First-principles data

Task: estimate the DFT-LDA result for magnesium germanium nitride [P3m1] (remark: doubtful).
Answer: lowest optical phonon at the zone centre (negative if imaginary) 161.6 cm⁻¹

Q: What does non-SCC DFTB (tight binding) give for orthorhombic tridymite (SiO2) [C2221] (-1% biaxial strain in the (001) plane)?
A: The volume is 14 Å³/atom.
Experiment gives unstrained SiO2 (C2221) a volume of 15.08 Å³/atom (diffraction).

Task: estimate the r2SCAN meta-GGA result for TiMo<sub>2</sub>SnS<sub>8</sub> [C2/m] (biaxially strained by +1.6% in the (001) plane, cell otherwise fixed).
Answer: mean distance to the nearest neighbour 2.439 Å, shortest distance from S to its first shell of neighbours 2.412 Å and longest distance from S to its first shell of neighbours 2.625 Å

Task: estimate the HSE06 hybrid DFT result for HfO2 [P42/nmc].
Answer: theoretical smallest direct gap 6.428 eV
Measurements on HfO2 (monoclinic, P21/c) find a smallest direct gap of 5.61 eV (powder, 300 K, diffuse reflectance).

Q: What does r2SCAN meta-GGA give for Zn<sub>2</sub>SiGeP<sub>4</sub> [Pc] (ε<sub>biax</sub> = +2.4% in the (010) plane)?
A: The longest distance from Ge to its first shell of neighbours is 2.386 Å and the strain normal to the (010) plane is -1.177 %.

Q: What does DFT (PBEsol) give for Sr<sub>2</sub>HfTiO<sub>6</sub> [Pmm2] (+1.5% [100] uniaxial strain) (remark: doubtful)?
A: The hole mass (harmonic mean over directions) is 1.317 m_e.

Task: estimate the WC result for a sheet of Sn3S2Se4 (remark: doubtful).
Answer: electron affinity 5.4 eV

Task: estimate the DFT-LDA result for copper aluminate [Fd-3m].
Answer: density of states within about 0.4 eV of the Fermi level 0.528 states/eV per atom, spin polarisation near the Fermi level -53.84 % and largest spin moment on one atom 0.602 μB

Q: What does HSE06 hybrid DFT give for V2O5 [C2/c] (on the lattice of Nb2O5)?
A: The theoretical smallest direct gap is 3.576 eV.
Experiment gives unstrained V2O5 (Pmmn) a smallest direct gap of 2.3 eV (powder, diffuse reflectance).

Task: estimate the rev-vdW-DF2 result for GeSn<sub>3</sub>C<sub>4</sub> [Pmm2].
Answer: density of states within about 0.2 eV of the Fermi level 0.286 states/eV per atom

Task: estimate the PET-OMAD-S (machine-learned potential) result for HfZr<sub>2</sub>Ti<sub>2</sub>N<sub>5</sub> [R-3m] (-2% [0001] uniaxial strain).
Answer: energy relative to the unstrained cell 3.470 meV/atom and uniaxial stress, positive in tension -5.051 GPa

Q: What does DFT (PBEsol) give for Ga<sub>2</sub>AlAs<sub>3</sub> [Imm2] (ε<sub>biax</sub> = +0.8% in the (001) plane)?
A: The lattice constant a is 4.060 Å, the lattice constant b is 12.16 Å, the lattice constant c is 5.637 Å, the density is 4.667 g/cm³, the mean distance to the nearest neighbour is 2.467 Å and the shortest distance from Al to its first shell of neighbours is 2.465 Å.

Q: What does CHGNet 0.3.0 (machine-learned potential) give for MgCd<sub>2</sub>CoO<sub>4</sub> [R3m] (remark: not the ground state)?
A: The volume is 15 Å³/atom.

Q: What does RPBE give for MoCo [P4/mmm]?
A: The density of states within about 0.2 eV of the Fermi level is 0.874 states/eV per atom, the spin polarisation near the Fermi level is -32.58 % and the largest spin moment on one atom is 1.880 μB.

Task: estimate the DFT (PBEsol) result for W<sub>2</sub>MoS<sub>6</sub>O<sub>3</sub> [Cmmm] (at a pressure of 2 GPa).
Answer: volume 22 Å³/atom

Q: What does DFT-LDA give for B2 cobalt aluminide?
A: The volume is 11 Å³/atom.

Task: estimate the r2SCAN meta-GGA result for Hf<sub>3</sub>CN<sub>2</sub> [P2/m].
Answer: formation energy -1.8 eV/atom

Q: What does BLYP give for WGeTi [C2/m]?
A: The density of states within about 0.2 eV of the Fermi level is 0.417 states/eV per atom.

Q: What does MACE-MPA-0 (machine-learned potential) give for ScLuS<sub>3</sub> [R-3c]?
A: The lowest optical phonon at the zone centre (negative if imaginary) is -184.3 cm⁻¹.

Task: estimate the GFN1-xTB (tight binding) result for NbMoS<sub>4</sub> [P-3m1] (biaxially strained by +1.6% in the (0001) plane, cell otherwise fixed) (remark: doubtful: it relaxed to a cell whose proportions differ from the given one's by over 8%).
Answer: density of states within about 0.4 eV of the Fermi level 0.469 states/eV per atom, energy relative to the unstrained cell 4.727 meV/atom and mean in-plane stress, positive in tension 2.555 GPa

Task: estimate the PBE+D3(BJ) result for Al<sub>4</sub>Te<sub>2</sub>SeS [P3m1].
Answer: hole mass (harmonic mean over directions) 0.381 m_e

Q: What does r2SCAN meta-GGA give for a sheet of Pt<sub>4</sub>Tl<sub>2</sub>Bi<sub>3</sub>I<sub>3</sub> (remark: doubtful)?
A: The electron affinity is 3.6 eV.

Q: What does CHGNet 0.3.0 (machine-learned potential) give for marcasite ruthenium diphosphide (ε<sub>biax</sub> = +3% in the (100) plane) (remark: doubtful: it relaxed to a cell whose proportions differ from the given one's by over 8%)?
A: The lowest optical phonon at the zone centre (negative if imaginary) is -87.41 cm⁻¹.

Q: What does r2SCAN meta-GGA give for MnFe<sub>3</sub> [Cmmm] (remark: doubtful)?
A: The density of states within about 0.2 eV of the Fermi level is 1.654 states/eV per atom and the mean Fermi velocity is 2.894 10⁵ m/s.